At the DD-RSH-CAM level, ordered Ta1.5Nb0.5O5 (#1) (+3% uniaxial strain along [100], other dimensions held) shows a calculated minimum vertical band gap of 5.257 eV.
At the DD-RSH-CAM level, double perovskite LiBa2O6I shows a calculated minimum vertical band gap of 5.732 eV.
At the HSE level, Ag2VPO6 (C2/m) (+2% biaxial strain in the (100) plane, other dimensions held) shows a calculated minimum vertical band gap of 3.479 eV, a ΔE vs. the undeformed cell of 5.760 meV per atom and a mean in-plane stress (negative in compression) of 3.974 GPa.
As measured, ZnMoO4 (P2/c) has an optical gap of 3.17 eV (at an unstated temperature, by optical absorption, on a powder of microcrystals). At the PBE0 level, ZnMoO4 (I41/a) shows a calculated minimum vertical band gap of 4.001 eV.
At the B1WC level, SnAs4Se7 (#164) (+2.4% uniaxial strain along [11-20], other dimensions held) shows a calculated minimum vertical band gap of 0.800 eV.
At the HSE level, V2MoO8 (#35) (-1% biaxial strain in the (010) plane) shows a calculated minimum vertical band gap of 2.537 eV.
At the DFT-LDA level, C14H24Pb2 (#12) shows a calculated minimum vertical band gap of 4.295 eV.
According to r²SCAN, Sc3BN4 (#187) has a calculated minimum vertical band gap of 0.855 eV.
At the GGA-PBEsol level, Cu2ZnSnS4 (#82) (+2.4% biaxial strain in the (110) plane) (remark: doubtful: the gap is so narrow that the bands may be crossed or inverted) shows a calculated minimum vertical band gap of 0.017 eV.
Experimentally, Nb2O5 (orthorhombic, Pbam) has a band gap of 3.5 eV. According to HSE, R-Nb2O5 (#12) has a calculated minimum vertical band gap of 4.509 eV and a directionally averaged hole effective mass (harmonic mean) of 1.874 mₑ.
According to B3LYP, ordered MgS0.25Te0.75 (#160) has a calculated minimum vertical band gap of 3.076 eV.
At the HSE06+D3(BJ) level, C4H10F4GeS2 (#14) (at 4.5 GPa) shows a calculated minimum vertical band gap of 6.076 eV.